SrGeSe2 (Pmn21) / HSE / theoretical minimum direct band gap 1.62 eV / theoretical energy gap including spin-orbit interaction 1.54 eV
Bi2AlSe2BrCl4 (P-1, #2) / HSE / theoretical minimum direct band gap 2.32 eV / theoretical energy gap including spin-orbit interaction 1.12 eV / theoretical lowest direct bandgap including spin-orbit interaction 1.62 eV
low-temperature monoclinic barium bismuthate (P21/c, #14) / HSE / theoretical minimum direct band gap 1.79 eV / theoretical energy gap including spin-orbit interaction 0.60 eV / theoretical lowest direct bandgap including spin-orbit interaction 1.71 eV
AgRh(SO4)2 (C2/m) / HSE / theoretical minimum direct band gap 3.14 eV / theoretical energy gap including spin-orbit interaction 3.06 eV
CuFe(PO4)2 (P21/m) / HSE / theoretical minimum direct band gap 1.25 eV
Sn3GeS4 (Pm, #6) / r2SCAN+rVV10 / theoretical minimum direct band gap 1.33 eV / theoretical energy gap including spin-orbit interaction 0.88 eV [observed: Ge0.25Sn0.75S (Pnma): smallest direct gap 1.31 eV (nanostructure, diffuse reflectance), band gap 1.27 eV (nanostructure, diffuse reflectance)]
calcium acetylide (CaC2) (R-3m, #166) / HSE / theoretical minimum direct band gap 5.16 eV / theoretical energy gap including spin-orbit interaction 4.07 eV
Ba2PbUO6 (Fm-3m) / HSE / theoretical minimum direct band gap 2.58 eV / theoretical energy gap including spin-orbit interaction 2.46 eV / theoretical lowest direct bandgap including spin-orbit interaction 2.48 eV
silver manganese chloride (Ag3MnCl8) (C2/m, #12) / HSE / theoretical minimum direct band gap 0.97 eV
francium rubidium chromium fluoride (Fr2RbCrF6) (Fm-3m, #225) / r2SCAN+U / theoretical minimum direct band gap 4.22 eV / theoretical energy gap including spin-orbit interaction 4.19 eV
erbium molybdenum boride (ErMoB4) (Pbam, #55) / HSE (remark: 4f levels left out) / theoretical minimum direct band gap 0.66 eV
MgSnSiO5 (C2/c, #15) / HSE / theoretical minimum direct band gap 4.84 eV / theoretical energy gap including spin-orbit interaction 4.84 eV / theoretical lowest direct bandgap including spin-orbit interaction 4.84 eV
strontium copper tantalum sulfide (Sr2CuTaS5) (Cmc21, #36) / HSE / theoretical minimum direct band gap 0.26 eV / theoretical energy gap including spin-orbit interaction 0.26 eV / theoretical lowest direct bandgap including spin-orbit interaction 0.26 eV
Li2AgPS4 (Pmn21) / HSE / theoretical minimum direct band gap 3.74 eV / theoretical energy gap including spin-orbit interaction 3.65 eV
lead nickel palladium oxide (Pb2NiPdO6) (R3, #146) / HSE / theoretical minimum direct band gap 1.25 eV / theoretical energy gap including spin-orbit interaction 1.15 eV
alpha-strontium cyanamide / HSE / theoretical minimum direct band gap 5.47 eV / theoretical energy gap including spin-orbit interaction 4.84 eV
B-niobia / HSE / theoretical minimum direct band gap 4.22 eV / theoretical energy gap including spin-orbit interaction 4.07 eV [observed: Nb2O5 (orthorhombic, Pbam): band gap 3.5 eV; Nb2O5 (phase not stated): band gap 3.49 eV (approximate)]
C4H3N5O3 (P21/c) / HSE / theoretical minimum direct band gap 2.52 eV / theoretical energy gap including spin-orbit interaction 2.40 eV
magnesium zirconium platinum antimonide (MgZrPt2Sb2) (I-42d, #122) / HSE / theoretical minimum direct band gap 0.57 eV / theoretical energy gap including spin-orbit interaction 0.44 eV / theoretical lowest direct bandgap including spin-orbit interaction 0.44 eV
strontium americium oxide (Sr6AmO8) (Fm-3m, #225) / HSE / theoretical minimum direct band gap 2.70 eV
CaOsBr6 (C2/m) / HSE / theoretical minimum direct band gap 1.51 eV
C4H5N3 (Cmc21, #36) / HSE / theoretical minimum direct band gap 6.05 eV / theoretical energy gap including spin-orbit interaction 6.01 eV
sodium magnesium vanadium oxide (NaMg2V3O10) (P-1, #2) / r²SCAN / theoretical minimum direct band gap 3.27 eV
C30H30HgN4 (P-1) / r2SCAN+rVV10 / theoretical minimum direct band gap 1.81 eV / theoretical energy gap including spin-orbit interaction 1.75 eV